Simulation summary

At the r2SCAN level, K2ZnF4 (Pbam) shows a calculated density of 3.36 g/cc and an atomisation energy per atom of 3.77 eV/atom.
At the DD-r²SCANH with spin-orbit coupling level, orthorhombic Cu2CdI4 (I222) shows a minimum direct energy gap less the fundamental gap with the dielectric-dependent hybrid DD-r²SCANH of 0.00 eV.
According to r²SCAN+rVV10, monoclinic TlPb2Br4Cl3 (C2/m) has a calculated density of 5.98 g/cc, a signed distance to the hull of all other phases (positive above) of 22 meV per atom and an atomisation energy per atom of 2.87 eV/atom.
At the r2SCAN level, rhombohedral CsPt2Ag (R-3m) shows a calculated density of 8.97 g/cc, a signed distance to the hull of all other phases (positive above) of 108 meV per atom, an atomisation energy per atom of 3.82 eV/atom and a DOS at E_F of 0.34 per eV per atom.
According to r2SCAN, monoclinic NdBO3 (P21/m) has a calculated density of 5.53 g/cc and a signed distance to the hull of all other phases (positive above) of 21 meV per atom.
At the VASP (LDA) level, −1.1%-strained GaSb with one Cd atom knocked off its site shows a threshold displacement energy (TDE) of 6.41 eV, a minimum electron energy for atomic displacement of 261 keV, an energy barrier for return of 0.261 eV and a defect-pair relaxation volume of -16.4 Å3.
According to HSE06, tetragonal Ba3In2O5Cl2 (I4/mmm) has a calculated band gap of 3.0 eV.
According to r2SCAN, monoclinic La4Ni2CdSn (P21/m) has an E_f of -0.5 eV/atom.
At the r2SCAN level, triclinic RbNbB2O6 (P-1) shows an atomic volume of 14 Å3/atom. When RbNbB2O6 (Pc) is measured, the volume is 13.71 Å³/atom (diffraction).
According to r2SCAN, rhombohedral Co3AlO6 (R3) has a calculated density of 5.88 g/cc, a signed distance to the hull of all other phases (positive above) of 21 meV per atom and an atomisation energy per atom of 5.28 eV/atom.
According to r2SCAN, KTa(BO3)2 (R-3) has an E_f of -2.8 eV/atom.
At the DFT code (r²SCAN) level, Ge, doped with 10^20 cm⁻³ Ga, grown at 1200 °C (remark: an upper limit) shows a log10 of the compensating charge concentration in cm⁻³ of 12.
According to PET-OMat, anharmonic (SCPH), on a structure that the potential relaxed and DFT didn't, tetragonal AcGaGe (I41md) (temperature: 300) has a static ω_min in the supercell (SCPH, ML potential, T = 300 K) of 7 1/cm, a SCPH static frequency of the lowest cell-doubling phonon at 300 K with an MLIP of 7 1/cm, an anharmonicity score σ^A with quantum zero-point fluctuations at 300 K from SCPH using an MLIP of 0.29, a vibrational free energy at 300 K from SCPH with a machine-learned potential of -60.2 meV per atom and a lowest temperature of dynamical stability from SCPH with an MLIP of 270 K.
According to r²SCAN+rVV10, rhombohedral Ba11Te9Cl4 (R-3m) has a calculated density of 4.78 g/cc, a signed distance to the hull of all other phases (positive above) of 8 meV per atom and an atomisation energy per atom of 4.49 eV/atom.
According to PBE, tetragonal CsNi2Se2 (I4/mmm) has an atomic volume of 23 Å3/atom.
At the r2SCAN level, the (331) face of cubic CaYPt2 (Fm-3m) shows a specific surface energy of 1.1 J/m^2.
At the an optimally tuned hybrid (PBE-based) level, Li2SiO3 (Cmc21) shows a calculated energy difference ΔE_g between the smallest direct and fundamental band gaps using the optimally tuned (OT) hybrid of 0.34 eV, an optimally tuned short-range exact-exchange fraction of 38.1 % and a Wannier spread Ω of the orbital used for tuning of 1.08 Å².
According to r2SCAN, monoclinic Rb2Sn2O3 (C2/m) has a calculated density of 4.65 g/cc and an atomisation energy per atom of 3.93 eV/atom.
At the a hybrid's calculation of manganese's light (HSE06 ΔSCF on r²SCAN+U's structure, scaled to measurement) level, hexagonal KCdPO4 (P63) shows a Mn²⁺ photoluminescence (PL) energy of 2.19 eV.
According to r2SCAN, orthorhombic YPdGa (Pnma) has a calculated density of 7.49 g/cc, a signed distance to the hull of all other phases (positive above) of -44 meV per atom, an atomisation energy per atom of 4.63 eV/atom and a DOS at E_F of 0.56 per eV per atom.
At the r²SCAN+rVV10 level, the (001) face of monoclinic PbInCl7 (C2/m) shows an ionisation energy of 8.2 eV.
According to r2SCAN, monoclinic Li7Mg2Ga7O16 (Pc) has a magnetic moment per atom of 0.0 μ_B/atom.
According to r²SCAN+rVV10, cubic Sr3SnSe4 (I4132) has a magnetic moment per atom of 0.0 μ_B/atom.
At the B3LYP-D3(BJ) saddle energies with OrbMol vibrations in transition-state theory and a hole-coating simulation level, GeHF2(NEt2), 450 °C shows a log₁₀ of the saturation dose for coating the hole, in Pa·s of 2.23.
According to PBE, the (110) surface of PdCu3 (Fm-3m) has a work function φ of 4.8 eV.
At the HSE (33% exact exchange) with charged-cell correction level, a crystal of GaP grown at anion share 0.35 and a temperature of 900 °C, with beryllium doping of 10^19.1 per cm³ shows an acceptor level measured from the valence-band edge of 0.0392 eV.
At the r2SCAN level, the (011) face of orthorhombic Y2AlSi2 (Immm) shows a specific surface energy of 1.2 J/m^2.
According to PBE, the (001) face of orthorhombic BaYPb (Pnma) has a work function φ of 2.5 eV.
At the PBE level, the H2P-Si-Si(O)-Br dimer structure (ε = +1%) shows a sum of the strain and steric energies of 0.85 eV per dimer and an ionisation potential of 5.21 eV.
According to r2SCAN, hexagonal Rb2B4N4S (P63/mmc) has an E_f of -1.3 eV/atom.
At the r²SCAN+U level, monoclinic LiCo2O4 (P2/m) shows a magnetic moment per atom of 0.0 μ_B/atom.
At the DFT code (PBEsol) level, the Si(001) surface with 2 added B and 4 added H (configuration 787728) shows an E − E_initial of -4.34 eV.